Calculated properties

PBE+D3 predicts that B2BaCuO5 [C2] has a high-frequency dielectric constant of 4.04.
As measured, Bi2Cl3Cs3I6 (P-3m1) has a = 8.244, c = 10.034 Å (trigonal layered <111> halide perovskite, 300 K, synchrotron powder XRD refinement). DFT (PBE) predicts that Bi2Cl3Cs3I6 [P-3m1] has a lattice parameter a of 8.433 Å and a cell parameter along the c axis of 10.333 Å.
r2SCAN+D3 predicts that RbTi2(PO4)3 [R-3c] has a C33 of 244 GPa, a C44 of 87.1 GPa and a C66 of 52.3 GPa.
HSEsol predicts that kotoite-type B2Mg3O6 has a high-frequency dielectric constant of 2.73.